According to PET-OMat-S (machine-learned potential), FeN4 (P-1) has an atomic volume of 7 Å³/atom. At the DFT-HSE06 level, strontium thioaluminate (SrAl$_2$S$_4$) (I422) shows a lowest optical phonon frequency at Γ (imaginary shown as negative) of 61.26 cm^-1. According to vdW-DF3-opt2, cadmium iodide (CdI$_2$) (R-3m) has an atomic volume of 36 Å³/atom. In experiments on CdI2 (P3m1), the volume is 35.47 Å³/atom (diffraction). At the DFT-PBEsol level, PbGe$_2$Cl$_6$ (C2/m) shows a lowest optical phonon frequency at Γ (imaginary shown as negative) of -34.37 cm^-1, a ⟨ε$_∞$⟩ of 3.195 and a long-wavelength index of refraction (isotropic average) of 1.787. At the HISS level, V2PtSi2 (Immm) shows a lowest optical phonon frequency at Γ (imaginary shown as negative) of 118.6 cm^-1. According to SevenNet-l3i5 (machine-learned potential), cobalt nickel tungsten arsenide (CoNiW$_2$As$_4$) (P-3m1) has a C$_{44}$ of 103.1 GPa, a Poisson's ratio (Voigt–Reuss–Hill average) of 0.373, a polycrystalline P-wave velocity of 4.407 km/s, a S-wave velocity of the polycrystalline material of 1.986 km/s and a Debye temperature derived from elastic moduli of 268.8 K. According to PBEsol+D3(BJ), strontium zinc oxide (Sr$_4$ZnO$_5$) (I4/mmm) (remark: doubtful) has an orientationally averaged effective hole mass (harmonic average) of 1.659 m0. According to DFT-r2SCAN, magnesium zirconium nitride (MgZr$_3$N) (Pmmm) (under biaxial strain of -2.4% in the (100) plane) has an atomic volume of 18 Å³/atom.